Simulation summary

* Co1 Mg1 O6 Ti2 (R3, No. 146), +2.4% uniaxial strain along [1-100]: RPBE highest spin magnetic moment among all atomic sites 2.584 μ_B
* SnGeSi2O8 (P1), +1% biaxial strain in the (001) plane: DFT (LDA) harmonic mean of the directional hole effective masses 2.563 m_0, energy difference ΔE with respect to the unstrained lattice 0.385 meV/atom, half-trace of the in-plane stress tensor (compression negative) 0.382 GPa
* MoVS4 (P-6m2): PBE+D3(BJ) mean density of states in a window of roughly ±0.2 eV centred on EF 0.306 states/eV per atom, spin polarization around the Fermi energy -37.63 %, highest spin magnetic moment among all atomic sites 0.708 μ_B
* cubic perovskite LaAlO3, +1.5% biaxial strain in the (001) plane: DFT-PBEsol ρ 6.474 g/cc, nearest-neighbor distance averaged over all atoms 2.049 Å, minimum first-shell coordination distance d_min of O 1.868 Å, maximum distance from O to its first-shell neighbors 1.916 Å, out-of-plane strain ε⊥ for the (001) orientation -1.054 % [expt.: unstrained LaAlO3 (rhombohedral perovskite, R-3c): density 6.51 g/cm³]
* ordered Cs0.5Na0.5PbF3 (R3, No. 146): DFT-PBE harmonic mean of the directional hole effective masses 0.840 m_0, Hill-averaged shear modulus GH 10.61 GPa, VRH Young's modulus 28.66 GPa, elastic constant C11 47.12 GPa, elastic constant C12 29.09 GPa
* Mg1 P2 Si1 (P3m1, No. 156), on the lattice of MgSiAs2: DFT-r2SCAN nearest-neighbor distance averaged over all atoms 2.337 Å, average P-site bond length (4 nearest neighbors) 2.499 Å
* Mn1 N1 V1 (I-4m2, No. 119): MACE-MPA-0 (machine-learned potential) enthalpy of formation -0.6 eV per atom
* ordered Cd0.25Zn0.75Se0.125S0.625Te0.25 (Cmm2, No. 35), +1% biaxial strain in the (001) plane: DFT-PBE atomic volume 24 A^3/atom
* La2 O6 Ti1 Zn1 (Fm-3m, No. 225): DFT-HSE06 calculated energy band gap 3.9 eV [expt.: La2 O6 Ti1 Zn1 (P21/c): band gap 3.9 eV (powder, diffuse reflectance)]
* PbFCl-type LaOI (P4/nmm): DFT-PBE ε(0) 12
* Au1 Bi1 Cl4 (C2/m, No. 12): PBE+D3(BJ) enthalpy of formation -0.7 eV per atom
* C3 Mo2 W1 (P-6m2, No. 187), at 9 GPa: DFT-PBEsol atomic volume 10 A^3/atom
* G-phase Ti6Co16Si7: DFT-PBE enthalpy of formation -0.6 eV per atom
* orthorhombic SiS2 (Ibam, No. 72), +2.4% biaxial strain in the (001) plane: DFT (LDA) harmonic mean of the directional hole effective masses 1.638 m_0
* Ir1 La1 P1 (I41md, No. 109), -2.25% biaxial strain in the (110) plane, other dimensions held: DFT-PBEsol (remark: without LO-TO splitting) highest Γ-point phonon frequency 380 cm⁻¹
* ordered Mo0.5W0.5 (Cmm2, No. 35): DFT-PBEsol ρ 14.95 g/cc, nearest-neighbor distance averaged over all atoms 2.714 Å, unit-cell edge length a 3.145 Å, b lattice parameter 4.457 Å, unit cell dimension c 13.30 Å, mean first-shell distance at the Mo site 2.861 Å
* As1 Cl2 Cu3 P2 (Fmm2, No. 42), at 3 GPa: DFT-PBE calculated energy band gap 0.0 eV
* ordered Rb0.5Na0.5O4Br (R3m, No. 160): DFT (LDA) calculated energy band gap 1.8 eV
* HgNiO2 (R-3m): DFT (LDA) enthalpy of formation -0.8 eV per atom
* CdSn2ZnO4 (I4mm): PBE+D3 enthalpy of formation -1.1 eV per atom
* ordered Sn0.5Si0.5C2 (P3m1, No. 156): MACE-MPA-0 (machine-learned potential) atomic volume 10 A^3/atom
* Co1 Ni4 Si10 (I4/mmm, No. 139): DFT-PBEsol unit-cell edge length a 3.803 Å, unit cell dimension c 26.68 Å, ρ 4.945 g/cc, nearest-neighbor distance averaged over all atoms 2.310 Å, minimum first-shell coordination distance d_min of Si 2.305 Å, maximum distance from Si to its first-shell neighbors 2.689 Å
* ordered W0.25Mo0.75Te2 (Imm2, No. 44), -0.5% uniaxial strain along [001]: optB88-vdW calculated energy band gap 0.8 eV
* MoWO5 (I4mm): rev-vdW-DF2 atomic volume 18 A^3/atom
* Ga2AlBi3 (P-3m1): DFT-PBE (remark: doubtful: the k-mesh, or the interpolation on it, may be too coarse) mean density of states in a window of roughly ±0.2 eV centred on EF 0.542 states/eV per atom
* ordered In0.5Ga0.25Al0.25N (Fmm2, No. 42): DFT-PBE atomic volume 13 A^3/atom
* Al4 Pt1 (I4/m, No. 87): MACE-MPA-0 (machine-learned potential) atomic volume 16 A^3/atom
* Ag1 Al2 Mn1 (P4/mmm, No. 123): DFT-PBE enthalpy of formation -0.2 eV per atom
* fcc Ni: EAM (force field) K0 180 GPa [expt.: bulk modulus 180 GPa (fcc)]
* EuCoGa4 (Cmcm): PBE+U enthalpy of formation -0.4 eV per atom
* Pb1 Se2 Sn1 (R-3m, No. 166): HSEsol (remark: doubtful: the step to a band edge, which was taken from another method's bands, may not hold here) calculated energy band gap 0.0 eV
* F3 La2 N3 Y2 (Pm, No. 6): SevenNet-0 (machine-learned potential) lowest zone-center optical phonon frequency (negative if imaginary) 39.93 cm⁻¹